Relaxed structures from a DFT study of Mo on B's site in BP (F-43m); neutral

They can include metastable forms, forms that only their symmetry keeps from distorting, and reference structures, such as a clean host or a free molecule. Many lattices were held, and may come from another functional.

A supercell with the defect (31 B, 1 Mo and 32 P atoms, net moment 1 μB), relaxed in r2SCAN:
64
Lattice="0 9.0641 0 -9.0641 0 0 0 0 9.0641" pbc="T T T"
B -4.532 0 0.003
Mo 0 0 0.003
B -6.747 2.31 0.005
B -2.317 2.31 0.001
B -4.532 4.532 0.003
B 0 4.532 0.003
B -6.747 6.754 0.001
B -2.317 6.754 0.005
P -3.406 1.132 1.135
P -5.638 3.422 1.135
P -1.135 3.402 1.131
P -3.426 5.642 1.135
P -7.929 5.662 1.131
P -5.658 7.932 1.135
P -7.775 1.288 1.291
P -1.289 7.776 1.291
B -6.747 0.002 2.313
B -4.528 2.267 2.27
B -0.009 2.305 2.308
B -6.798 4.533 2.267
B -2.266 4.531 2.267
B -9.055 6.759 2.308
B -4.536 6.797 2.27
B -2.317 9.062 2.313
P -5.639 1.132 3.425
P -1.135 1.128 3.405
P -7.934 3.418 3.421
P -3.396 3.398 3.401
P -1.13 5.646 3.421
P -5.668 5.666 3.401
P -7.93 7.936 3.405
P -3.425 7.932 3.425
B -4.532 0 4.535
B 0 0 4.535
B -6.798 2.264 4.536
B -2.266 2.264 4.534
B -4.532 4.532 4.535
B 0 4.532 4.535
B -6.798 6.8 4.534
B -2.266 6.8 4.536
P -3.425 1.132 5.645
P -1.13 3.418 5.649
P -7.934 5.646 5.649
P -5.639 7.932 5.645
P -7.93 1.128 5.665
P -5.668 3.399 5.668
P -3.396 5.666 5.668
P -1.135 7.936 5.665
B -2.317 0.002 6.757
B -9.055 2.305 6.762
B -4.536 2.267 6.8
B -6.798 4.531 6.803
B -2.266 4.533 6.803
B -4.528 6.797 6.8
B -0.01 6.759 6.762
B -6.747 9.062 6.757
P -1.289 1.288 7.779
P -7.775 7.776 7.779
P -5.658 1.132 7.935
P -7.929 3.402 7.939
P -3.426 3.422 7.935
P -5.639 5.642 7.935
P -1.135 5.662 7.939
P -3.406 7.932 7.935

A supercell with the defect (107 B, 1 Mo and 108 P atoms, net moment 1 μB), relaxed in r2SCAN:
216
Lattice="0 13.5962 0 -13.5962 0 0 0 0 13.5962" pbc="T T T"
Mo -13.587 0 0
B -9.055 0 0
B -4.541 0 0
B -11.268 2.319 0.002
B -6.798 2.269 0
B -2.325 2.316 -0.001
B 0 4.535 0
B -9.041 4.555 0.001
B -4.554 4.554 -0.001
B -11.328 6.798 0
B -6.798 6.799 0
B -2.268 6.798 0
B -9.042 9.042 -0.001
B -4.554 9.042 0.001
B 0 9.062 0
B -6.798 11.327 0
B -2.326 11.279 0.003
P -7.927 1.135 1.135
P -3.414 1.132 1.134
P -10.156 3.435 1.134
P -5.669 3.404 1.134
P -1.136 3.405 1.128
P -12.462 5.666 1.134
P -7.922 5.675 1.134
P -3.404 5.668 1.134
P -10.193 7.928 1.134
P -5.675 7.921 1.134
P -1.134 7.929 1.134
P -12.461 10.192 1.129
P -7.928 10.192 1.134
P -3.439 10.161 1.135
P -10.183 12.464 1.132
P -5.67 12.461 1.135
P -12.3 1.296 1.293
P -1.295 12.306 1.29
B -11.272 0.002 2.316
B -6.798 0 2.269
B -9.051 2.272 2.271
B -4.538 2.267 2.267
B -0.01 2.311 2.311
B -11.325 4.54 2.269
B -6.797 4.536 2.268
B -2.267 4.535 2.265
B -9.062 6.799 2.267
B -4.534 6.798 2.268
B 0 6.798 2.267
B -11.329 9.062 2.265
B -6.799 9.06 2.268
B -2.271 9.057 2.269
B -13.59 11.285 2.311
B -9.059 11.329 2.267
B -4.545 11.325 2.272
B -2.326 13.593 2.317
P -10.158 1.135 3.435
P -5.669 1.133 3.405
P -1.137 1.128 3.405
P -12.463 3.429 3.43
P -7.925 3.404 3.404
P -3.399 3.398 3.398
P -10.194 5.669 3.403
P -5.664 5.665 3.401
P -1.134 5.668 3.402
P -12.463 7.929 3.402
P -7.933 7.931 3.401
P -3.403 7.927 3.403
P -10.198 10.198 3.398
P -5.671 10.192 3.404
P -1.134 10.167 3.429
P -12.461 12.467 3.405
P -7.928 12.462 3.404
P -3.439 12.461 3.435
B 0 0 4.534
B -11.325 2.27 4.539
B -6.797 2.269 4.536
B -2.267 2.265 4.534
B -9.063 4.534 4.533
B -4.531 4.532 4.532
B 0 4.55 4.55
B -11.328 6.799 4.534
B -6.798 6.798 4.533
B -2.267 6.797 4.534
B 0 9.046 4.55
B -9.065 9.065 4.531
B -4.533 9.063 4.533
B -11.329 11.331 4.534
B -6.799 11.328 4.536
B -2.271 11.327 4.539
B -9.042 0.001 4.554
B -4.554 -0.001 4.554
P -12.462 1.134 5.667
P -7.922 1.134 5.675
P -3.404 1.133 5.669
P -10.194 3.402 5.669
P -5.664 3.401 5.666
P -1.134 3.401 5.668
P -12.462 5.673 5.673
P -7.931 5.666 5.666
P -3.4 5.664 5.665
P -10.196 7.931 5.665
P -5.666 7.93 5.666
P -1.134 7.923 5.673
P -12.463 10.194 5.668
P -7.933 10.195 5.665
P -3.403 10.193 5.669
P -10.193 12.463 5.669
P -5.675 12.462 5.675
P -1.134 12.462 5.667
B -11.328 0 6.798
B -6.798 0 6.798
B -2.268 0 6.798
B -9.062 2.268 6.798
B -4.534 2.268 6.797
B 0 2.268 6.798
B -11.328 4.535 6.799
B -6.798 4.533 6.798
B -2.267 4.534 6.797
B -9.064 6.798 6.798
B -4.532 6.798 6.798
B 0 6.798 6.798
B -11.328 9.062 6.797
B -6.798 9.064 6.798
B -2.267 9.062 6.799
B -9.062 11.329 6.797
B -4.534 11.329 6.798
B 0 11.329 6.798
P -10.193 1.133 7.928
P -5.675 1.134 7.921
P -1.134 1.134 7.93
P -12.462 3.401 7.929
P -7.932 3.401 7.931
P -3.402 3.402 7.928
P -10.196 5.664 7.932
P -5.666 5.666 7.931
P -1.134 5.672 7.924
P -12.462 7.923 7.924
P -7.931 7.93 7.93
P -3.4 7.931 7.932
P -10.194 10.194 7.928
P -5.664 10.195 7.931
P -1.134 10.195 7.929
P -12.462 12.462 7.93
P -7.922 12.462 7.921
P -3.404 12.463 7.928
B -9.041 0 9.041
B -4.554 0.001 9.042
B 0.001 4.549 9.047
B 0 9.046 9.046
B 0 0 9.062
B -11.329 2.265 9.062
B -6.799 2.269 9.06
B -2.27 2.269 9.057
B -9.065 4.532 9.064
B -4.533 4.534 9.063
B -11.328 6.797 9.062
B -6.798 6.798 9.063
B -2.267 6.799 9.062
B -9.063 9.063 9.062
B -4.531 9.065 9.064
B -11.325 11.328 9.056
B -6.797 11.328 9.06
B -2.267 11.331 9.062
P -12.46 1.128 10.191
P -7.927 1.134 10.192
P -3.439 1.135 10.162
P -10.198 3.398 10.198
P -5.671 3.403 10.193
P -1.132 3.427 10.169
P -12.462 5.667 10.195
P -7.932 5.665 10.195
P -3.402 5.668 10.194
P -10.194 7.927 10.194
P -5.664 7.931 10.195
P -1.134 7.928 10.195
P -12.463 10.167 10.167
P -7.925 10.192 10.193
P -3.399 10.198 10.199
P -10.156 12.462 10.161
P -5.669 12.462 10.192
P -1.136 12.468 10.192
B -6.798 0 11.327
B -2.325 0.001 11.28
B -13.587 2.31 11.287
B -9.058 2.268 11.329
B -4.545 2.272 11.324
B -11.329 4.535 11.331
B -6.799 4.536 11.327
B -2.27 4.539 11.327
B -9.062 6.798 11.328
B -4.534 6.799 11.328
B 0 6.798 11.329
B -11.325 9.057 11.327
B -6.797 9.06 11.327
B -2.267 9.062 11.331
B -9.051 11.325 11.324
B -4.538 11.329 11.329
B -0.01 11.286 11.285
B -11.268 13.594 11.277
P -1.295 1.288 12.309
P -12.3 12.303 12.3
P -10.183 1.132 12.464
P -5.67 1.135 12.461
P -12.46 3.405 12.468
P -7.927 3.404 12.463
P -3.439 3.434 12.461
P -10.193 5.669 12.463
P -5.675 5.675 12.462
P -1.134 5.666 12.462
P -12.462 7.93 12.462
P -7.922 7.921 12.462
P -3.404 7.927 12.463
P -10.158 10.161 12.461
P -5.669 10.191 12.463
P -1.137 10.191 12.468
P -7.927 12.461 12.461
P -3.414 12.462 12.464
B -11.272 11.28 13.595

A supercell with the defect (31 B, 1 Mo and 32 P atoms, net moment 1 μB), relaxed in HSE06 with r2SCAN's correction to the forces for the k-mesh:
64
Lattice="0 9.0329 0 -9.0329 0 0 0 0 9.0329" pbc="T T T"
B -6.722 2.304 0
B -4.515 4.518 -0.001
B -2.308 6.731 0.001
P -3.395 1.127 1.13
P -5.62 3.409 1.129
P -1.132 3.388 1.125
P -7.904 5.641 1.125
P -3.415 5.621 1.129
P -5.64 7.903 1.13
P -7.747 1.284 1.287
P -1.288 7.746 1.287
B -6.723 0.002 2.302
B -2.308 -0.001 2.302
B -4.511 2.261 2.258
B -0.009 2.298 2.296
B -6.774 4.518 2.255
B -2.256 4.517 2.255
B -9.022 6.737 2.296
B -4.519 6.774 2.259
P -5.621 1.127 3.412
P -1.132 1.122 3.391
P -7.908 3.405 3.408
P -3.385 3.386 3.388
P -5.65 5.645 3.388
P -1.127 5.625 3.408
P -7.904 7.908 3.391
P -3.415 7.904 3.412
B -9.032 0.001 4.515
B -4.515 0.001 4.515
B -6.774 2.258 4.516
B -2.256 2.258 4.514
B -9.032 4.518 4.515
B -4.515 4.518 4.515
B -6.774 6.778 4.514
B -2.256 6.778 4.516
P -7.904 1.122 5.645
P -3.415 1.127 5.623
P -5.651 3.386 5.647
P -1.127 3.406 5.627
P -7.908 5.625 5.628
P -3.385 5.645 5.647
P -5.62 7.904 5.624
P -1.132 7.908 5.644
B -6.722 0 6.729
B -2.308 0.002 6.729
B -9.021 2.3 6.733
B -0.009 6.737 6.735
B -4.519 2.261 6.772
B -6.774 4.517 6.775
B -2.256 4.519 6.775
B -4.511 6.775 6.772
P -1.289 1.287 7.746
P -7.746 7.746 7.749
P -5.64 1.127 7.906
P -7.904 3.389 7.911
P -3.415 3.41 7.906
P -5.62 5.621 7.906
P -1.132 5.642 7.911
P -3.395 7.903 7.906
B -4.515 0.001 9.032
Mo 0 0.004 9.029
B -2.308 2.304 9.031
B -9.032 4.518 9.032
B -6.722 6.731 9.031

A supercell with the defect (31 B, 1 Mo and 32 P atoms, net moment 1 μB), relaxed in PBEsol with r2SCAN's correction to the forces for the k-mesh:
64
Lattice="0 9.0421 0 -9.0421 0 0 0 0 9.0421" pbc="T T T"
B -2.309 2.306 0.001
B -6.73 6.74 0.001
Mo -9.04 9.04 0.002
P -3.399 1.128 1.131
P -5.626 3.413 1.132
P -1.133 3.392 1.126
P -7.912 5.648 1.126
P -3.419 5.627 1.132
P -5.646 7.912 1.131
P -7.755 1.285 1.286
P -1.292 7.755 1.287
B -6.73 0 2.302
B -2.311 0.004 2.303
B -4.516 2.263 2.26
B -0.011 2.3 2.297
B -6.781 4.524 2.257
B -2.258 4.521 2.257
B -9.028 6.745 2.297
B -4.524 6.782 2.26
P -5.626 1.129 3.415
P -1.133 1.123 3.394
P -7.915 3.408 3.411
P -3.389 3.389 3.392
P -1.13 5.631 3.411
P -5.656 5.65 3.392
P -7.912 7.917 3.394
P -3.419 7.91 3.415
B -9.041 0.002 4.519
B -4.52 0.001 4.52
B -6.781 2.26 4.52
B -2.258 2.26 4.519
B -9.04 4.522 4.52
B -4.52 4.522 4.52
B -6.781 6.785 4.519
B -2.258 6.785 4.521
P -7.912 1.123 5.65
P -3.419 1.129 5.629
P -1.13 3.407 5.635
P -7.915 5.631 5.634
P -5.626 7.91 5.629
P -5.656 3.389 5.653
P -3.389 5.65 5.653
P -1.133 7.917 5.651
B -6.729 0.003 6.735
B -2.309 -0.001 6.737
B -9.028 2.299 6.743
B -0.011 6.745 6.742
B -4.524 2.263 6.779
B -6.781 4.522 6.782
B -2.258 4.523 6.782
B -4.516 6.782 6.779
P -1.289 1.282 7.76
P -7.755 7.756 7.757
P -5.646 1.128 7.914
P -7.912 3.392 7.919
P -3.419 3.413 7.913
P -5.626 5.627 7.913
P -1.133 5.648 7.919
P -3.399 7.911 7.914
B -4.52 0.002 9.041
B -6.729 2.307 9.039
B -9.041 4.523 9.041
B -4.52 4.522 9.041
B -2.311 6.739 9.039
